DFT results

When MoNa2O4 (Fd-3m) is measured, a = 9.109 Å (298 K, time-of-flight neutron powder diffraction). Calculations on MoNa₂O₄ (Fd3̄m, #227) with revTPSS yield a cell length a of 9.149 Å.
Measurements on AlGdO3 (Pnma) find an optical gap of 7.08 eV (host exciton energy). With r²SCAN+D3, we obtain for orthorhombic AlGdO₃ a calculated band gap of 4.84 eV.
In experiments on ZnSnAs2 (I-42d), the band gap is 0.73 eV. Calculations on chalcopyrite ZnSnAs2 (I-42d) with r²SCANh yield a calculated direct band gap of 0.82 eV.
Calculations on La2Ti2O7 (P21) with revPBE (remark: of the electrons alone, at long wavelengths) yield a refractive index of 2.31 and a refractive index anisotropy (Δn) of 0.139.
Calculations on MnSiO₃ (P2₁/c, #14) with B3LYP yield a local spin moment on Mn of 4.21 μ_B.
With r²SCAN0, we obtain for SbSBr (Pnma, #62) an E_form of -0.50 eV/atom.
Experimentally, OsSb2 (Pnnm) has a formation enthalpy of -22.2 kJ/mol (powder, high-temperature direct synthesis calorimetry). With BEEF-vdW, we obtain for OsSb₂ (Pnnm, #58) an E_form of 0.06 eV/atom.
With r2SCAN meta-GGA, we obtain for Co₂Sr₂O₅ (Ima2, #46) a G (polycrystalline average) of 46.1 GPa, an orientation-averaged Young's modulus of 121 GPa, an aggregate Poisson's ratio of 0.309, an elastic stiffness constant C11 of 145 GPa, an elastic stiffness constant C12 of 87.3 GPa and an elastic stiffness constant C13 of 71.7 GPa.
In experiments on GaS (P63/mmc), the Debye temperature is 215 K (hexagonal). With optB88-vdW, we obtain for hexagonal GaS a v_L of 4.04 km s⁻¹, a transverse sound velocity v_t of 2.36 km s⁻¹ and a Debye temperature of 256 K.
When Pb4B2O10S (P21/c) is measured, the volume is 14.55 Å³/atom (294 K, diffraction). With PBE+D3, we obtain for Pb₄B₂O₁₀S (P2₁/c, #14) a volume of 14.9 Å³ per atom.
Experimentally, CrSi2 (P6222) has a formation enthalpy of -80 kJ/mol (298 K). Calculations on C40 CrSi₂ (P6₂22, #180) with PBE0 yield an E_form of -0.07 eV/atom.
In the lab, NdN (Fm-3m) shows a = 5.132 Å (B1). Calculations on NdN (Fm3̄m, #225) with vdW-DF3-opt2 yield a cell length a of 5.132 Å.
In the lab, CuO (C2/c) shows a volume of 10.11 Å³/atom (diffraction). Calculations on monoclinic CuO with HSEsol yield a volume of 10.4 Å³ per atom.
Calculations on CaAlSiN3 (Cc) with RPBE yield an E_form of -1.12 eV/atom.
In the lab, TiNiO3 (R-3) shows an ordered moment of 2.25 μB (powder, for Ni, neutron diffraction). Calculations on ilmenite-type TiNiO₃ with r2SCAN meta-GGA yield a local spin moment on Ni of 1.62 μ_B.
In experiments on SnSe (Pnma), the formation enthalpy is -91 kJ/mol (298 K, thermochemical tables). Calculations on alpha-SnSe (Pnma, #62) with revPBE yield an E_form of -0.39 eV/atom.
Measurements on WCl4 (C2/m) find a formation enthalpy of -443.1 kJ/mol, or -0.9185 eV/atom (298 K). With r²SCAN+rVV10, corrected for spin-orbit coupling, we obtain for WCl₄ (C2/m, #12) an E_form of -1.10 eV/atom.
With DFT (PBE), we obtain for Au₃Y (Pmmn, #59) a cell length a of 5.046 Å, a b-axis length of 6.223 Å and a lattice parameter c of 5.153 Å.
Measurements on PtS2 (P-3m1) find a volume of 18.26 Å³/atom (diffraction). With rev-vdW-DF2, we obtain for 1T-PtS₂ a volume of 18.3 Å³ per atom.
Experiment gives Pt3Cr (Pm-3m) an ordered moment of 2.88 μB (for Cr, polarized neutron diffraction) and an ordered moment of 0.27 μB (Cu3Au type, for Pt, ordered state). Calculations on L12 Pt₃Cr (Pm3̄m, #221) with vdW-DF3-opt2 yield a local spin moment on Cr of 2.68 μ_B and a local spin moment on Pt of 0.03 μ_B.
With G0W0 and the Wannier-Mott model, for the lowest exciton, which may be dark or indirect, we obtain for Cd₄P₂I₃ (Pbca, #61) (geometry from r2SCAN plus rVV10 nonlocal correlation) (remark: with the binding by the Wannier–Mott model) a calculated optical band gap of 2.45 eV.
When ZrSi (Pnma) is measured, the volume is 17.41 Å³/atom (diffraction). With HSEsol, we obtain for alpha-ZrSi (Pnma) a volume of 17.2 Å³ per atom.
In the lab, VTl3S4 (I-43m) shows a band gap of 1.76 eV (cubic, photoconductivity). Calculations on VTl₃S₄ (I4̄3m, #217) (geometry from r2SCAN plus rVV10 nonlocal correlation) with r²SCAN+rVV10 with independent particles and HSE06's gap, where absorption reaches 1 per μm yield a calculated optical band gap of 2.73 eV.
With optB88-vdW, we obtain for wurtzite-derived Zn₂PN₃ an E_form of -0.48 eV/atom.
In the lab, YbP (Fm-3m) shows a volume of 21.39 Å³/atom (diffraction). With r2SCAN meta-GGA, we obtain for YbP (Fm3̄m, #225) a volume of 22.0 Å³ per atom.
With BEEF-vdW, we obtain for AgTe (Pnma, #62) an E_form of -0.04 eV/atom.
Calculations on Mn₂BaSb₂ (I4/mmm, #139) with r²SCAN+rVV10, corrected for spin-orbit coupling yield an E_form of -0.74 eV/atom.
In experiments on SrN2O6 (Pa-3), the bulk modulus is 33.7 GPa (at 293 K). Calculations on SrN₂O₆ (Pa3̄, #205) with revPBE+D3 yield a B_0 of 29 GPa.
With SCAN, we obtain for PbSiO₃ (P2/c, #13) a calculated band gap of 3.33 eV.
As measured, BeSe (F-43m) has a smallest direct gap of 5.5 eV (zincblende, direct gap at zone centre). Calculations on zincblende BeSe (geometry optimized with r2SCAN) with HSE06 hybrid DFT yield a calculated direct band gap of 5.38 eV.
As measured, SiSe2 (Ibam) has a = 5.998 Å (structure determination, on the paper's own axes). Calculations on orthorhombic SiSe2 (Ibam) with DFT (PBE) yield a cell length a of 6.624 Å, a b-axis length of 11.261 Å and a lattice parameter c of 5.933 Å.
With r²SCAN0, we obtain for AsSeI (P2₁/c, #14) a calculated band gap of 3.26 eV.